Calculated properties

Zr2Co3Si5 (C2/c), aluminum substitutional on silicon (site 1 of 3), 1-in-20 replacement by PBEsol -> energy of substitution 0.73 eV
YAB (YAl3B4O12), gallium substitutional on boron (site 1 of 2), 1-in-8 replacement by HSE06 -> computed largest spacing between adjacent energy levels near the Fermi level 6.772 eV, computed electronic gap between occupied and empty levels 6.772 eV; vs measured: undoped YAl3B4O12 (R32): optical gap 7.5 eV (ultraviolet transmission cutoff)
RuFe2Al3 (P4/mmm), (110) facet, t_film = 6.2 Å by r2SCAN -> electronic density of states near the Fermi level (within about 0.2 eV) 0.702 states/eV per atom, spin polarisation in the vicinity of the Fermi level -55.70 %, largest atomic spin magnetic moment 2.511 μB
Mg2CdZnTe4 (Amm2), neutral Te vacancy (next to 1 Cd, 2 Mg and 1 Zn), 48-atom cell, from the pure elements by HSE06 -> defect formation enthalpy ΔHf 3.16 eV
Pb2CdSSe2 (Imm2), (010) facet, t_film = 8.9 Å by LDA (remark: doubtful: it includes the strain energy of another functional's geometry) -> surface energy σ 0.36 J m-2
BaOsCoO6 (P312) by HSE06 -> magnetic moment 0.11 μB/atom
Mg2HfO4 (C2/m) by HSE06 -> formation enthalpy -3.17 eV per atom
Ca2AuAg (Fm-3m), lead substitutional on gold, 1-in-8 replacement by HSE06 -> electronic density of states near the Fermi level (within about 0.4 eV) 0.500 states/eV per atom
La2TiRh4Si3 (C222), zinc substitutional on silicon (4-fold site), 1-in-9 replacement by r2SCAN+SOC -> electronic density of states near the Fermi level (within about 0.4 eV) 0.665 states/eV per atom
ScZrSnC (P-3m1), niobium substitutional on scandium, 1-in-8 replacement by HSE06 -> energy of substitution 0.32 eV
Rh3NiGa2 (P4/mmm), (110) facet, t_film = 4.2 Å by PET-OMat-S (machine-learned potential) -> surface energy σ 1.47 J m-2
La2ScPt3Si4 (P-4m2) by v2-sregTM -> electronic density of states near the Fermi level (within about 0.4 eV) 0.421 states/eV per atom